With r2SCAN+D3(BJ), we obtain for hafnium niobium nitride (HfNb2N) in P4/nmm a theoretical band gap of 0.0 eV.
With LDA (VWN), we obtain for Ba5Se4Te in I4/m (on the lattice of Sr5Se4Te) a theoretical band gap of 1.4 eV.
Calculations on ScLiSSe in P3m1 with HSE yield a theoretical band gap of 2.6 eV.
With DFT-LDA, we obtain for barium yttrium silicide (BaY2Si6) in R-3m a theoretical band gap of 0.0 eV.
Calculations on Bi2Si2O7 in C2/m (at p = 3 GPa) with HSE yield a theoretical band gap of 3.6 eV.
With HSE, we obtain for LaBi2O4I in P4/mmm a theoretical band gap of 2.0 eV.
With TPSSh, we obtain for BeCd3Se2Te2 in Cmm2 a theoretical band gap of 1.7 eV.
With HSE, we obtain for intermetallic TiAgZnCd in P4mm a theoretical band gap of 0.0 eV.
With r²SCAN, we obtain for intermetallic MnCo5 in P-62m a theoretical band gap of 0.0 eV.
Experimentally, RuGa2 (Fddd) at ambient pressure has a band gap of 0.36 eV (polycrystal, 95% dense, Arrhenius fit of resistivity above 500 K). With HSE, we obtain for intermetallic RuGa2 in Fddd (at p = 3 GPa) a theoretical band gap of 0.6 eV.
With WC, we obtain for Cs2SrMg2S4 in C2/m a theoretical band gap of 2.7 eV.
Calculations on scandium aluminum nitride (ScAlN2) in Pmmn (+1.5% uniaxial deformation along [100]) with AM05 yield a theoretical band gap of 0.8 eV.
Calculations on intermetallic Sc2TiGa in P4/mmm (same cell size and shape as Sc2HfGa) with GGA-PBEsol yield a theoretical band gap of 0.0 eV.
Calculations on BaYAgSe3 in Cmcm with r²SCAN yield a theoretical band gap of 1.7 eV.
With HSE, we obtain for magnesium cadmium sulfide (MgCdS2) in R3m (+1% uniaxial deformation along [0001]) a theoretical band gap of 2.9 eV.
Calculations on potassium silver antimonide (K2AgSb) in Cmcm with B3PW91 yield a theoretical band gap of 2.1 eV.
Calculations on silver gold oxide (Ag3AuO2) in R-3m with HSEsol yield a theoretical band gap of 1.5 eV.
As measured, InSe (R3m) has a band gap of 1.35 eV (layered bulk crystal, polytype not specified, optical transmission). Calculations on γ-InSe with PBEsol+D3 yield a theoretical band gap of 0.3 eV.
Calculations on cadmium gadolinium nickel germanide (CdGdNiGe2) in F222 with HSE yield a theoretical band gap of 0.0 eV.
Calculations on iron nickel telluride (FeNi2Te4) in C2/m (at p = 5 GPa) with GGA-PBEsol yield a theoretical band gap of 0.0 eV.
Calculations on intermetallic RhCu2Zn4 in I4/mmm (same cell size and shape as RhPt2Zn4) with HSE yield a theoretical band gap of 0.0 eV.
Calculations on La6Zn4AlIn in I4/mmm with HISS yield a theoretical band gap of 0.0 eV.
Calculations on Ba2CuO3 in Immm (+0.75% biaxial strain in the (001) plane) with HSE yield a theoretical band gap of 0.0 eV.
With GAM, we obtain for intermetallic WPtCu in P4/nmm a theoretical band gap of 0.0 eV.
Calculations on ZnK2RbCsP2 in R3m with GGA-PBEsol yield a theoretical band gap of 0.8 eV.
With r2SCAN+SOC, we obtain for Zn2Be2Te3S in Pm a theoretical band gap of 1.4 eV.
Calculations on aluminum indium arsenide (Al3InAs4) in P-43m (at p = 6 GPa) with HSE yield a theoretical band gap of 2.1 eV.
With HSE, we obtain for rubidium cesium zinc arsenide (RbCsZn2As2) in P-3m1 a theoretical band gap of 1.0 eV.
Calculations on Ca3PN3 in P4/mmm with HSE yield a theoretical band gap of 0.0 eV.
With HSE06+D3(BJ), we obtain for vanadium selenide (VSe2) in R3m a theoretical band gap of 0.6 eV.
With vdW-DF3-opt1, we obtain for Ag2PtPdSr2Ge4 in C222 a theoretical band gap of 0.0 eV.
Calculations on intermetallic MgScTi in I4mm with r²SCAN yield a theoretical band gap of 0.0 eV.